Calculated properties

DFT (r2SCAN) run on Rb3RhO2 [P41212] finished: mean atomic volume = 25.3 Å³ per atom
DFT (r2SCAN) run on ordered Ta0.5Nb0.5Os4 [P21/m], spin-restricted finished: mean atomic volume = 14.9 Å³ per atom
r2SCAN+rVV10 run on SbNS2F6 [C2/m] finished: mean atomic volume = 16.0 Å³ per atom
DFT (r2SCAN) run on Tc2ZnSi3 [Amm2] finished: mean atomic volume = 13.0 Å³ per atom
DFT (r2SCAN) run on MnFe [Pmmn] finished: mean atomic volume = 12.6 Å³ per atom
DFT (r2SCAN) run on Sc3PbB [Pm-3m] finished: mean atomic volume = 20.4 Å³ per atom [expt.: volume = 19.75 Å³/atom (diffraction)]
r2SCAN+rVV10 run on Al2Sn2O5 [P21] finished: mean atomic volume = 12.9 Å³ per atom
r2SCAN+rVV10 run on Pt17P22 [C2/c], spin-restricted finished: mean atomic volume = 15.7 Å³ per atom
HSE06+D3 run on MgGeO2(OH)2 [P21] finished: mean atomic volume = 7.7 Å³ per atom
DFT (r2SCAN) run on ScMoN2 [R-3m] finished: mean atomic volume = 10.5 Å³ per atom
r2SCAN+rVV10 run on C3Sb5As [Cmm2] finished: mean atomic volume = 21.8 Å³ per atom
r2SCAN+rVV10 run on Al(NO3)2F [Pmn21] finished: mean atomic volume = 12.2 Å³ per atom
r2SCAN+rVV10 run on FeScGeSe5 [R3m] finished: mean atomic volume = 22.0 Å³ per atom
DFT (r2SCAN) run on Fe2ZrO5 [C2/c] finished: mean atomic volume = 11.3 Å³ per atom
DFT (r2SCAN) run on Pt2TiGe [Imm2] finished: mean atomic volume = 17.0 Å³ per atom
r2SCAN+rVV10 run on Sc2MgGeP4 [R-3m] finished: mean atomic volume = 18.3 Å³ per atom
r2SCAN+U run on BaCr2RuO6 [P312] finished: mean atomic volume = 12.9 Å³ per atom
r2SCANh run on ZnSnWO6 [Pbcn] finished: mean atomic volume = 11.2 Å³ per atom
DFT (r2SCAN) run on Co2Zr2TaN5 [C2/m] finished: mean atomic volume = 11.2 Å³ per atom
r2SCAN+U run on CaCuO2 [C2/m] finished: mean atomic volume = 12.1 Å³ per atom
DFT (r2SCAN) run on Rh4SbTe3 [P1] finished: mean atomic volume = 20.3 Å³ per atom
DFT (r2SCAN) run on Sc2Ge5 [C2/m] finished: mean atomic volume = 20.6 Å³ per atom
hybrid DFT (HSE06) run on In3WO6 [P-1] finished: mean atomic volume = 12.4 Å³ per atom
r2SCAN+rVV10 run on Ti3AlP4 [Pm] finished: mean atomic volume = 16.5 Å³ per atom
r2SCAN+rVV10 run on In3P2 [R-3m] finished: mean atomic volume = 22.1 Å³ per atom
r2SCAN+rVV10 run on CoMnSe3 [C2/m] finished: mean atomic volume = 18.4 Å³ per atom
DFT (r2SCAN) run on ordered Sc0.2Ga0.8N [R3m] finished: mean atomic volume = 11.3 Å³ per atom
DFT (r2SCAN) run on SnGeC [P-3] finished: mean atomic volume = 22.3 Å³ per atom
DFT (r2SCAN) run on ScW4B [P4/nmm] finished: mean atomic volume = 15.5 Å³ per atom
r2SCAN+rVV10 run on Cr2Re4O16(O2)·12H2O [P-1] finished: mean atomic volume = 10.8 Å³ per atom
DFT (r2SCAN) run on Sr2ZnGeS5 [P4/nmm] finished: mean atomic volume = 25.9 Å³ per atom
DFT (r2SCAN) run on KSr3AlTiRu2O12 [Fd-3m] finished: mean atomic volume = 11.7 Å³ per atom